HSE06 hybrid DFT predicts that arsenic pentoxide in C2/c has a formation energy of -1.0 eV/atom. As measured, As2O5 (P212121) has a formation enthalpy of -914.6 kJ/mol (298 K).

r2SCAN meta-GGA gives the PaV2Si2C (103) surface in P4/mmm an E_vac − EF of 3.5 eV.

r2SCAN, harmonic predicts that thallium pyrophosphate in P-3m1 has a min. optical phonon freq. at Γ (DFT-r2SCAN, neg. if imag.) of 23 cm⁻¹, a max. phonon frequency at q = 0 (r2SCAN, without NAC) of 1060 cm⁻¹, a lowest cell-doubling phonon frequency (r2SCAN, negative if imaginary) of -12 cm⁻¹, a max. imag. phonon freq. (r2SCAN, listed as negative, 0 if none) of -12 cm⁻¹ and a highest r2SCAN phonon frequency of 1136 cm⁻¹.

r2SCAN meta-GGA gives Zr15Co13Bi15 in Imm2 a rigidity modulus of 63 GPa and a Young's modulus E of 161 GPa.

r2SCAN meta-GGA predicts that the YZr2NbSnC3 (0001) surface in P6_3mc has an E_surf of 1.6 J m⁻².

HSE06 hybrid DFT gives Pb3VO4(PO4) in R3m a calculated band gap of 4.4 eV.

r2SCAN meta-GGA predicts that MnCo in Cmmm has a rigidity modulus of 100 GPa and a Young's modulus E of 243 GPa.

HSE06 hybrid DFT predicts that Sr3Ca3CuNi4O15 in R3 has a calculated band gap of 2.7 eV.

r2SCAN meta-GGA gives nickel monoboride in P4_2/nmc a net magnetization of 0.0 μB per atom.

r2SCAN meta-GGA predicts that the (10-13) surface of MgAu2Ga in P63/mmc has an E_surf of 1.0 J m⁻².

r2SCAN meta-GGA predicts that LiCaYMoO6 in Pc has a B0 of 115 GPa.

r2SCAN meta-GGA gives BaIrF6 in R-3 a rigidity modulus of 25 GPa and a Young's modulus E of 63 GPa.

r2SCAN meta-GGA predicts that MgSO4 in I41/a has a V/N of 11 Å3/atom. When MgSO4 (Pnma) is measured, the volume is 11.39 Å³/atom (300 K, diffraction).

r2SCAN+U gives CuMg28MnO32 in P4/mmm a formation energy of -2.9 eV/atom.

r2SCAN meta-GGA predicts that SrLa2Ga2O7 in Ama2 has a V/N of 13 Å3/atom.

r2SCAN+U gives Sc7IrMo8O32 in P1 (remark: the magnetic order is undecided) a largest site-resolved magnetic moment of 1.03 μ_B and a spontaneous magnetization of 0.13 T.

r2SCAN meta-GGA gives a neutral Ni vacancy (V(Ni)) in Tc3NiPd2 in P6_3/mmc (Ni-rich) a defect formation energy of 2.4 eV.

r2SCAN+rVV10 predicts that BiSb3S6 in Pmc2_1 has a net magnetization of 0.0 μB per atom.

r2SCAN+rVV10 gives Li3Sr2AgTe4 in P-3m1 a formation energy of -1.4 eV/atom.

r2SCAN meta-GGA predicts that the CaF2-type nickel disilicide (110) surface (non-spin-polarized) has an E_vac − EF of 4.6 eV. Experiment gives NiSi2 (Fm-3m) a work function of 5.03 eV.

a search for surface states (r2SCAN+rVV10) gives Ag2ZnBe3Al2Te8 in P-4 (remark: may differ on a face or cut of like energy) a calculated extent of unoccupied surface states into the band gap of 0.17 eV, a calculated band gap narrowing due to occupied surface states of 0.06 eV and a calculated portion of the bandgap spanned by surface states of 0.23 eV.

r2SCAN+rVV10 gives Ba4Zr3TiS12 in P2_1/c a D_calc of 4.30 g/cc, a formation energy ΔEcp relative to the most competing phases of 18 meV atom⁻¹ and a cohesive energy of the solid of 5.52 eV/atom.

r2SCAN+rVV10 predicts that the dihafnium sulfide (0001) surface in P6_3/mmc has an E_surf of 1.8 J m⁻².

r2SCAN+U predicts that NiGe(BO3)2 in R-3 has a D_calc of 4.82 g/cc and a formation energy ΔEcp relative to the most competing phases of -12 meV atom⁻¹.